DFT-PBEsol predicts that delafossite AgCrO2 (R-3m) has a calculated energy band gap of 0.0 eV. In experiments on it, the band gap is 1.68 eV.
DFT-r2SCAN gives AlB3As4 (Imm2) a calculated energy band gap of 0.0 eV.
DFT-HSE06 predicts that hexagonal ordered Si$_{0.5}$Ge$_{0.5}$ (P$\bar{6}$m2, hexagonal) (+2% [11$\bar{2}$0] uniaxial strain, lateral dimensions fixed) (remark: doubtful: the step to a band edge, which was taken from another method's bands, may not hold here) has a calculated energy band gap of 0.8 eV. Experimentally, Si0.5Ge0.5 (alloy, amorphous) has an optical gap of 1.43 eV (film, hydrogenated a-Si,Ge:H, about 50 at.% Ge, magnetron sputtered, Tauc plot).
DFT (LDA) predicts that orthorhombic TiVW (Imma, orthorhombic) (same cell size and shape as ZrVW) has a calculated energy band gap of 0.0 eV.
B3LYP gives trigonal InGaAlP$_3$ (P3m1, trigonal) (same cell size and shape as InGaAlAs$_3$) a calculated energy band gap of 1.7 eV.
DFT-PBE predicts that monoclinic ordered Zr$_{0.5}$Ti$_{0.5}$O$_2$ (P2/c, monoclinic) ((010) biaxial strain, ε = +2%) has a calculated energy band gap of 2.8 eV. In experiments on unstrained Zr0.5Ti0.5O2 (alloy, Pbcn), the band gap is 3.65 eV (diffuse reflectance at room temperature).
SCAN predicts that trigonal HfMoCN (P3m1, trigonal) (-3.6% (0001) biaxial strain, out-of-plane dimension fixed) has a calculated energy band gap of 0.0 eV.
DFT-PBE predicts that ilmenite-type manganese metastannate (R$\bar{3}$, rhombohedral) ((0001) biaxial strain, ε = -2.25%) has a calculated energy band gap of 0.2 eV.
DFT (LDA) predicts that InLiO (P4/mmm) (-0.75% biaxial strain in the (001) plane) has a calculated energy band gap of 0.0 eV.
DFT-PBE predicts that orthorhombic barium lead oxide (Imma, orthorhombic) has a calculated energy band gap of 0.2 eV.
PBE+rVV10L gives hexagonal VTaSe$_4$ (P$\bar{6}$m2, hexagonal) a calculated energy band gap of 0.0 eV.
DFT-HSE06 predicts that trigonal ScGe$_2$SbTe$_5$ (P3m1, trigonal) has a calculated energy band gap of 0.7 eV.
DFT-HSE06 gives rhombohedral CePbGa$_2$O$_6$ (R32, rhombohedral) a calculated energy band gap of 1.4 eV.
GW (G0W0@PBE) gives tetragonal SrPbTi$_2$O$_6$ (P4mm, tetragonal) a calculated energy band gap of 3.3 eV. Experiment gives Pb0.5Sr0.5TiO3 (alloy) an optical gap of 3.55 eV (film).
optB88-vdW gives trigonal AuCuSn$_2$ (P$\bar{3}$m1, trigonal) (-1.5% [0001] uniaxial strain) a calculated energy band gap of 0.0 eV.
DFT-r2SCAN predicts that MgCd3ZnTe5 (Cm) has a calculated energy band gap of 1.6 eV.
DFT-PBEsol gives orthorhombic ordered Rb$_{0.5}$Li$_{0.5}$TaO$_3$ (Pmm2, orthorhombic) (+2% [100] uniaxial strain) a calculated energy band gap of 2.0 eV.
GW (G0W0@PBE) predicts that orthorhombic ordered Ga$_{0.75}$Al$_{0.25}$P (Amm2, orthorhombic) ((001) biaxial strain, ε = -1.5%) has a calculated energy band gap of 2.0 eV.
HSE06@PBE predicts that orthorhombic Cd$_3$SeTe$_2$ (Imm2, orthorhombic) has a calculated energy band gap of 1.2 eV.
HSE06@PBE gives tetragonal Ca$_2$AlTaO$_6$ (I4/m, tetragonal) a calculated energy band gap of 6.0 eV.
HSE03 gives an ultrathin sheet of ordered W$_{0.5}$Mo$_{0.5}$Te$_2$ (+1.2% in-plane biaxial strain) a calculated energy band gap of 1.4 eV.
DFT-PBEsol predicts that monoclinic HfSi$_2$N$_4$ (P2$_1$/m, monoclinic) (same cell size and shape as GeSi$_2$N$_4$) has a calculated energy band gap of 2.3 eV.
HSE06@PBE gives tetragonal B$_3$P$_2$As (I$\bar{4}$m2, tetragonal) (+1% [100] uniaxial strain) a calculated energy band gap of 1.8 eV.
HSE06@PBE gives HfPtSi (F-43m) (+2% uniaxial strain along [001]) a calculated energy band gap of 1.4 eV.